We ran DFT-r2SCAN on Al3VN4 in P63/mmc and found that its volume is 8 Å^3/atom. We ran r2SCAN+rVV10 on V14Mo14O76Te in P1 and found that its volume is 14 Å^3/atom. When In4Sb3P in Pmm2 is calculated with r2SCAN+rVV10, the volume is 32 Å^3/atom. We ran DFT-r2SCAN on Ga4Mg5Li2Te12 in I-4 and found that its volume is 32 Å^3/atom. We ran SCAN on MnLaSi3 in I4mm and found that its volume is 18 Å^3/atom. When Ga2Cu2Ca2Ba2O6SeS in Pmma is calculated with DFT-r2SCAN, the volume is 15 Å^3/atom. We ran DFT-r2SCAN on Ir2Ni10Y5 in Imm2 and found that its volume is 16 Å^3/atom. We ran r2SCAN+rVV10 on Be2CdS3 in Cmc21 and found that its volume is 17 Å^3/atom. We ran DFT-r2SCAN on ScSbO3 in R3m and found that its volume is 15 Å^3/atom. We ran DFT-r2SCAN on Ir2Nb3B4 in Immm and found that its volume is 11 Å^3/atom. We ran DFT-r2SCAN on RhNi2Y3Sb3 in I-4m2 and found that its volume is 22 Å^3/atom. Measurements on Ca3Si2O7 (Ima2) find a volume of 13.35 Å³/atom (diffraction). We ran DFT-r2SCAN on kilchoanite (Ca3Si2O7) and found that its volume is 13 Å^3/atom.